{"formula": "Sc3CuAl2", "case": "(101) slab, thickness ≈ 12 Å, indexed as {310} in the underlying cubic cell", "xc": "HSEsol", "WF [eV]": 3.59}
{"formula": "monoclinic In3Al3As4Sb2", "sg": "No. 8", "case": "substitutional tin on the indium site (next to 2 As and 2 Sb), 1 out of 9", "xc": "DFT-r2SCAN", "remark": "doubtful", "substitution energy [eV]": 1.02}
{"formula": "(110)-oriented cubic PtPdCu2 surface", "sg": "No. 225", "case": "4.2-Å-thick slab", "xc": "r2SCAN+SOC", "surface energy per unit area [J/m2]": 1.70}
{"formula": "(101)-oriented tetragonal Ti6CBi2 surface", "sg": "No. 139", "case": "9.7-Å-thick slab", "xc": "DFT-PBEsol", "density of states within about 0.2 eV of the Fermi energy [states/eV per atom]": 1.239}
{"formula": "monoclinic In3GaPAs3", "sg": "No. 8", "xc": "r2SCAN0", "calculated band gap E_g [eV]": 1.24}
{"formula": "NbNi9Si2", "sg": "P4/mmm", "case": "Ag substituting for Ni (site 1 of 4), 1 in 36", "xc": "DFT-r2SCAN", "density of states within about 0.4 eV of the Fermi energy [states/eV per atom]": 0.569}
{"formula": "(100)-oriented tetragonal ordered Sr0.5Ca0.5Te2 surface", "sg": "No. 125", "case": "6.8-Å-thick slab", "xc": "N12", "surface energy per unit area [J/m2]": 0.33}
{"formula": "triclinic In5Ga3Te2Se6", "sg": "No. 1", "case": "substitutional chlorine on the selenium site (site 3 of 6), 1 out of 12", "xc": "r2SCAN+D3(BJ)", "a-axis length [angstrom]": 4.021, "lattice constant b [angstrom]": 8.768, "lattice parameter c [angstrom]": 13.78, "average nearest-neighbor distance at the 3-coordinate dopant site [angstrom]": 2.666, "volumetric strain based on volume per atom [%]": 0.277}
{"formula": "(010)-oriented orthorhombic BeZnS2 surface", "sg": "No. 31", "case": "7.2-Å-thick slab", "xc": "HLE17", "ionization potential (IP) [eV]": 7.53}
{"formula": "(110)-oriented monoclinic Pd2Au6Al surface", "sg": "No. 12", "case": "5.8-Å-thick slab", "xc": "DFT-r2SCAN", "WF [eV]": 4.75}
{"formula": "monoclinic Zr2S3", "sg": "No. 12", "xc": "DFT-PBEsol", "formation enthalpy [eV/atom]": -1.75}
{"formula": "tetragonal Sr2Au4InSi3", "sg": "No. 115", "xc": "r2SCAN-L", "formation enthalpy [eV/atom]": -0.43}
{"formula": "rhombohedral Mn3Co2Te6", "sg": "No. 148", "xc": "DFT-HSE06", "remark": "doubtful: the reference from which the result counts may be unsound", "mixing enthalpy with respect to R-3 Co5Te6 and R-3 Mn5Te6 [meV/atom]": -105.8}
{"formula": "NbSnPt2S8", "sg": "C2/m", "case": "neutral Sn-on-Pt antisite, 24-atom cell", "xc": "TM", "remark": "doubtful: the cells may differ in a second way, such as a distortion that only some of them made, so their differences needn't come from the stated change", "density of states within about 0.4 eV of the Fermi energy [states/eV per atom]": 0.201}
{"formula": "hexagonal Zr3CoNi2Al3", "sg": "No. 189", "xc": "r2SCAN+rVV10", "density of states within about 0.2 eV of the Fermi energy [states/eV per atom]": 0.633}
{"formula": "RhPt2B", "sg": "Pmmn", "case": "(100) surface, 6.9 Å film", "xc": "r2SCAN+SOC", "density of states within about 0.2 eV of the Fermi energy [states/eV per atom]": 0.757}
{"formula": "monoclinic Na3Mn2SbO6", "sg": "No. 12", "case": "neutral vacant antimony site, 48-site supercell", "xc": "r2SCAN+rVV10", "net spin magnetic moment per cell [Bohr magnetons]": 1, "highest spin moment of any atom [Bohr magnetons]": 4.370}
{"formula": "Ti2Ta2Zn", "sg": "Fmmm", "xc": "DFT (LDA)", "density of states within about 0.2 eV of the Fermi energy [states/eV per atom]": 1.268}
{"formula": "tetragonal La2Ir4Sn3Ge", "sg": "No. 115", "case": "neutral antisite germanium on the tin sublattice (4-fold site), 30-site supercell", "xc": "DFT-PBEsol", "density of states within about 0.4 eV of the Fermi energy [states/eV per atom]": 0.572}
{"formula": "monoclinic Ca2OsInO6", "sg": "No. 14", "case": "substitutional gallium on the indium site, 1 out of 4", "xc": "DFT-HSE06", "remark": "not the ground state", "a-axis length [angstrom]": 5.451, "lattice constant b [angstrom]": 5.631, "lattice parameter c [angstrom]": 9.498, "average nearest-neighbor distance at the 6-coordinate dopant site [angstrom]": 2.035, "volumetric strain based on volume per atom [%]": -1.958}
{"formula": "orthorhombic RbC", "sg": "No. 62", "experiment": "a = 9.048, b = 4.837, c = 9.932 Å (powder, on the paper's own axes)", "xc": "DFT-PBEsol", "a-axis length [angstrom]": 9.267, "lattice constant b [angstrom]": 4.681, "lattice parameter c [angstrom]": 9.665, "density [g/cc]": 3.088, "mean nearest-neighbour distance [angstrom]": 2.178, "separation of the closest pair of atoms [angstrom]": 1.266}
{"formula": "AgCuZnGeTe4", "sg": "I-4", "case": "Au substituting for Ag, 1 in 4", "xc": "WC", "remark": "doubtful: it includes the strain energy of another functional's geometry", "substitution energy [eV]": 0.31}
{"formula": "Sc4CNO2", "sg": "I4/mmm", "case": "(100) surface, 4.5 Å film", "xc": "HISS", "WF [eV]": 2.24}
{"formula": "(11-20)-oriented hexagonal Sc2CS surface", "sg": "No. 194", "case": "6.8-Å-thick slab", "xc": "SevenNet-l3i5 (machine-learned potential)", "surface energy per unit area [J/m2]": 1.52}